DFT results

Experiment gives LaOCl (P4/nmm) a volume of 19.46 Å³/atom (diffraction). Within PBE, matlockite-type lanthanum oxide chloride is found to have a volume of 19.9 Å³/atom. Ge₂Sn₅C (Pm) was studied in PET-MAD-S 1.6 (machine-learned potential), where its volume equals 26.8 Å³/atom. Experiment gives AgCsO (I4/mmm) a volume of 26.96 Å³/atom (diffraction). Within PBE, AgCsO (I4/mmm) is found to have a volume of 28.5 Å³/atom. Within GFN1-xTB (tight binding), NiCu7 (C2/m) (+2.4% biaxial strain in the (001) plane) is found to have a volume of 14.0 Å³/atom. Within MACE-MPA-0 (machine-learned potential), In₂TeO (Ama2) (remark: doubtful: it relaxed to a cell whose proportions differ from the given one's by over 8%) is found to have a volume of 28.2 Å³/atom. Within PBE, Ca4SnPbO8 (P2/m) (-3% biaxial strain in the (100) plane) is found to have a volume of 13.3 Å³/atom. ordered Ge₀.₂₅Si₀.₇₅O₂ (C2) (under uniaxial strain of +0.8% in the [010] direction) was studied in MACE-MPA-0 (machine-learned potential), where its volume equals 15.8 Å³/atom. Ni₂Bi₂BaO₇ (R32) was studied in PBE+U, where its volume equals 18.9 Å³/atom. Cu₂Ir₂MoW₃ (Pm) ((010) biaxial strain, ε = +3%) was studied in PBEsol, where its volume equals 14.7 Å³/atom. Within r2SCAN+rVV10, GeC₃ (Imm2) is found to have a volume of 8.7 Å³/atom. AgCo₃Nb₂ (R3̄m) was studied in PET-OMat-S (machine-learned potential), where its volume equals 14.1 Å³/atom. Within PET-OMat-S (machine-learned potential), TiNb₂ZrSi₄ (Pmm2) (remark: doubtful: this method may have relaxed the cell to another structure than the given one) is found to have a volume of 16.4 Å³/atom. As measured, unstrained WP2 (Cmc21) has a volume of 14.64 Å³/atom (diffraction). β-tungsten diphosphide (under uniaxial strain of -2% in the [010] direction) was studied in PET-MAD-S 1.6 (machine-learned potential), where its volume equals 14.7 Å³/atom. Experimentally, InP (F-43m) has a volume of 25.41 Å³/atom (diffraction). Within PBE, WZ indium monophosphide is found to have a volume of 26.5 Å³/atom. MoSeS (molybdenum sulfoselenide) (P3̄m1) was studied in rev-vdW-DF2, where its volume equals 19.1 Å³/atom. W₂SSe₂Te (P3m1) (P3m1 ordered phase, 13% dissimilar pairs) was studied in rev-vdW-DF2, where its volume equals 21.0 Å³/atom. MgGeHf₂O₆ (R3) was studied in rev-vdW-DF2, where its volume equals 12.3 Å³/atom. In experiments on CuF2 (P21/c), the volume is 11.45 Å³/atom (diffraction). CuF2 (P42/mnm) was studied in PBEsol, where its volume equals 11.2 Å³/atom. Within LDA, GaAl4Sb5 (R3m) is found to have a volume of 28.3 Å³/atom. Within MACE-MPA-0 (machine-learned potential), Ba₂AlNbO₆ (barium aluminum niobate) (P4/mmm) is found to have a volume of 13.4 Å³/atom. NbPbO₃ (Pm3̄m) was studied in PET-OMAD-S (machine-learned potential), where its volume equals 13.2 Å³/atom. Within PBE, ordered Sn₀.₅Ge₀.₅N (Ima2) is found to have a volume of 14.4 Å³/atom. In experiments on unstrained LaAlO3 (Pm-3m), the volume is 11.08 Å³/atom (diffraction). Within PET-OMAD-S (machine-learned potential), cubic lanthanum aluminium oxide ((111) biaxial strain, ε = +2%) is found to have a volume of 11.3 Å³/atom. Within PET-OMAD-S (machine-learned potential), Bi₂Ag₂Au (Cmce) (under 1 GPa pressure) is found to have a volume of 22.2 Å³/atom.